Simulation summary

According to PBEsol, the (010) surface of GeSi4C (space group Imm2) (3.7 Å film) has a work function of 4.72 eV. According to PBE+D3(BJ), a sheet of HfTe2 (space group P63mc) (2 layers) has a work function of 4.71 eV. According to LDA, the (10-10) surface of Pb3SeTe2 (space group P-3m1) (3.9 Å film) has a work function of 4.41 eV. At the r2SCAN level, a (11-20) slab of Ti2CN (space group R-3m, rhombohedral) (thickness t = 9.0 Å) shows a work function of 3.54 eV. According to LDA, a freestanding sheet of 2H-TaS2 (space group P63/mmc, hexagonal) (2 layers thick) has a work function of 6.07 eV. As measured, TaS2 (P63/mmc) has a work function of 5.6 eV. According to r2SCAN+SOC, a thin film exposing the (11-20) face of NbN (slab thickness of about 8 Å) has a work function of 3.93 eV. According to LDA, P substituting for Se (site 1 of 3) in a sheet of Ta2PdS3Se3 (substitution level 1/9) has a work function of 5.71 eV. At the PBEsol level, a (010) slab of CuSr2O3 (space group Immm, orthorhombic) (thickness t = 3.9 Å) shows a work function of 3.44 eV. According to rev-vdW-DF2, a freestanding sheet of SnHfSe2Te2 (space group Pm, monoclinic) (2 layers thick) (remark: doubtful) has a work function of 5.62 eV. At the PBEsol level, a (110) slab of FeCo (space group Pm-3m, cubic) (thickness t = 9.9 Å) shows a work function of 4.99 eV. According to PBEsol, the (001) surface of Co2CuAl (space group C2/c) (4.1 Å film) has a work function of 4.81 eV. According to PBE, a (010) slab of Bi2In2Ni3 (space group C2/m, monoclinic) (thickness t = 10.4 Å) has a work function of 4.20 eV.